Compound; Space group; Case; Method; Remark; Result; measured
NaAgO2; C2/c; -; r²SCAN; -; mass that the first step gives off as O2 9.8 %; -
Li2Hf3O7; P-1; -; HSE; -; volume 11.8 Å³/atom; -
beryllium metaphosphate (BeP2O6); I-42m; -; r²SCAN; -; electronic permittivity by r2SCAN 2.04; -
Rb3Sb7; R3c; -; r²SCAN+rVV10; -; formation energy -0.33 eV/atom; -
CsRb2F6; Immm; -; PBE0; -; "calculated least direct gap 5.31 eV; density 3.58 g/cm³; energy above competing phases 3 meV/atom"; -
Pt2AgSi; Cmcm; -; r²SCAN; -; volume 15.6 Å³/atom; -
Cs2BeCo2Te4; P42/nnm; -; a study of an altermagnet's splitting in HSE06 (with r²SCAN+rVV10's k-mesh correction); from a coarse k-mesh; mean altermagnetic splitting in HSE06 0.068 eV; -
PbLa2S4; I-42d; -; r²SCAN; -; "shear modulus 29 GPa; Young's modulus 77 GPa"; -
KFeO3; Fd-3m; double counting: following, kelvin: 600; PBEsol+DMFT at 600 K, paramagnetic; -; "paramagnet's gap by DMFT 0.9 eV; paramagnet's largest lasting local moment along one axis by DMFT 2.9 μB; largest instantaneous local moment along one axis by DMFT 3.14 μB"; -
BaBe2P2; P-3m1; -; HSE; -; calculated least direct gap 1.08 eV; -
BaCuSe2; P4/nmm; -; r²SCAN; -; formation energy -1.16 eV/atom; -
ferric titanate (Fe2TiO5); C2/c; -; PBE+U; -; "largest atomic moment 3.74 μB; magnetisation 0.00 T; lead of parallel spins over the best other order -188 meV per magnetic atom"; -
Be4TeO7; F-43m; -; GGA-PBE; -; magnetic moment 0.00 μB/atom; -
cesium tungstate (Cs2WO4); C2/m; -; r²SCAN+rVV10; -; bulk modulus 26 GPa; -
CrTiTaO6; P42nm; -; PBEsol+DMFT at 600 K; -; "magnetic ions' share of the states at the poorer edge of the gap by DMFT, taken as 0 if there is no gap or a wide band sets it 27 %; mean lasting moment of the Cr atoms by DMFT 2.9 μB"; -
U2O4BrCl3; C2/m; -; r²SCAN+U; -; calculated least direct gap 1.95 eV; -
MnPdF6; R-3; -; r²SCAN+U; -; "largest atomic moment 3.92 μB; magnetisation 0.00 T; lead of parallel spins over the best other order -7 meV per magnetic atom"; -
KNiP3O9; R3; -; r²SCAN; -; formation energy -2.25 eV/atom; -
Mn4FePt; Cmmm; -; r²SCAN; -; "density 9.46 g/cm³; energy above competing phases 83 meV/atom; cohesive energy 4.11 eV/atom; states at Fermi level 0.36 per eV per atom"; -
high-temperature cuprous cyanide; -; -; r²SCAN; -; "electronic permittivity 3.84; lowest optical vibration at Γ 184 cm⁻¹; highest vibration at Γ, with the longitudinal shift 2214 cm⁻¹"; -
LiOsO3; R-3; -; r²SCAN; -; calculated band gap 1.25 eV; -
YPtAs; P63/mmc; -; GGA-PBE; -; magnetic moment 0.00 μB/atom; -
Rb2GeTeO6; R3; -; diffusion Monte Carlo on cohesion (with LDA's fixed nodes); -; cohesive energy by diffusion Monte Carlo 3.98 eV per atom; -
Ba7O2H7Cl3; R3m; gap: HSE06, wavelength: 589, thickness: 500; r²SCAN+rVV10 with independent particles and HSE06's gap, at 589 nm; -; "refractive index at 589 nm, if that lies below the direct gap 1.96; birefringence at 589 nm, if that lies below the direct gap 0.041"; -
CuBrCl8; P-1; -; GGA-PBE; -; magnetic moment 0.00 μB/atom; -
NiCoTe2; P-3m1; NM calculation; r²SCAN; -; "shear modulus 43 GPa; Young's modulus 115 GPa"; -
As4Te3; R-3m; -; r²SCAN+rVV10; -; formation energy 0.06 eV/atom; -
FeAlO3; R3c; -; r²SCAN+U; -; bulk modulus 231 GPa; -
Ir7Sn6; P-62m; -; GGA-PBE; -; "density 13.47 g/cm³; energy above competing phases 63 meV/atom; cohesive energy 5.54 eV/atom; states at Fermi level 0.61 per eV per atom"; -
lithium hydride (LiH); Fm-3m; -; r²SCAN; -; "density 0.82 g/cm³; energy above competing phases -126 meV/atom; cohesive energy 2.42 eV/atom"; density = 0.78 g/cm³ (relative density), cohesive energy = 2.49 eV per atom (with the zero-point energy taken out)
SnI2F2; I4/mmm; -; an optimally tuned hybrid (PBE-based); -; "tuned share of exact exchange at short range 47.0 %; spread of the Wannier function that it's tuned on 2.07 Å²"; -
trigonal Te; P3121; -; r²SCAN+D4; -; volume 34.9 Å³/atom; volume = 33.94 Å³/atom (diffraction)